Calculated properties

beta-HgS, cell parameters taken from CdS by r²SCAN+rVV10 -> longitudinal wave speed c_L in a polycrystal 3.312 km/s, shear sound speed (polycrystalline) 1.221 km/s, Debye temperature derived from elastic moduli 140.9 K; vs expt.: unstrained HgS (cinnabar, P3121): longitudinal speed of sound 2.4 km/s, transverse speed of sound 1.27 km/s; unstrained HgS (phase not stated): Debye temperature 152 K (calorimetric, extrapolated to 0 K)
orthorhombic ordered Hf₀.₇₅Zr₀.₂₅O₂ (Pmmm, No. 47) by GGA-PBE (remark: doubtful: it includes the strain energy of another functional's geometry) -> E_form -3.54 eV atom⁻¹
cubic Cr₃Ge (Pm3̄m, No. 221), (111) plane strained biaxially by -1.5% by GGA-PBE -> V/N 12.2 Å³ per atom
trigonal TiWC (P3m1, No. 156) by GGA-PBEsol -> average DOS within approximately ±0.2 eV of the Fermi level 0.345 states/eV per atom, average electron speed at the Fermi level 2.229 10⁵ m/s, arithmetic mean of the Voigt and Reuss shear moduli 124.9 GPa, VRH Young's modulus 322.5 GPa, C11 474.4 GPa, C12 170.8 GPa
rhombohedral ordered In₀.₅Ga₀.₅AlSe₃ (R3, No. 146) by LDA (VWN) (remark: doubtful: the gap is so narrow that the bands may be crossed or inverted) -> computed band-gap energy 0.06 eV
orthorhombic LiFeSnO₄ (Imma, No. 74) by r²SCAN -> net magnetization 0.00 Bohr magnetons per atom
tetragonal In₂O₃ (P4̄m2, No. 115) by r²SCAN -> V/N 14.1 Å³ per atom; vs expt.: In2O3 (R-3c): volume 12.61 Å³/atom (diffraction)
monoclinic ordered Cd₀.₂₅Zn₀.₇₅O (Cm, No. 8), (100) plane strained biaxially by -2% by MACE-MPA-0 (machine-learned potential) -> V/N 13.2 Å³ per atom